First-principles data

With PET-MAD-S 1.6 (machine-learned potential), we obtain for Sn2Ge3S2Te3 (Cm) (-1% uniaxial strain along [100]) an average volume per atom of 27.1 Å³ per atom. With HSE06+D3(BJ), we obtain for InBiSe3 (R3m) an average volume per atom of 25.7 Å³ per atom. With PBEsol, we obtain for Au2KRbSeS (Amm2) an average volume per atom of 29.5 Å³ per atom. Calculations on AlBNP (Pmm2) (-3% biaxial strain in the (010) plane) with PBEsol yield an average volume per atom of 10.8 Å³ per atom. Calculations on V3HfP2 (I4mm) (+0.75% biaxial strain in the (110) plane) with HSE06 yield an average volume per atom of 14.0 Å³ per atom. With PBEsol, we obtain for Cu2GeSSe2 (Imm2) an average volume per atom of 20.1 Å³ per atom. With SCAN+rVV10, we obtain for PbMg2GeAs4 (I-4) an average volume per atom of 26.5 Å³ per atom. With r²SCAN, we obtain for Sc2InAlN4 (R-3m) an average volume per atom of 11.0 Å³ per atom. With PET-OMAD-S (machine-learned potential), we obtain for Sn2Pd (Fm-3m) an average volume per atom of 22.3 Å³ per atom. As measured, Sn2Pd (I41/acd) has a volume of 21.37 Å³/atom (diffraction). With rVV10, we obtain for Pd3TeS2Se3 (P3m1) an average volume per atom of 20.8 Å³ per atom. With LDA, we obtain for InSnRbBr4Cl2 (C2) (-2.4% biaxial strain in the (001) plane) an average volume per atom of 33.9 Å³ per atom. With HSE06, we obtain for FeV3 (Pm-3n) an average volume per atom of 12.0 Å³ per atom.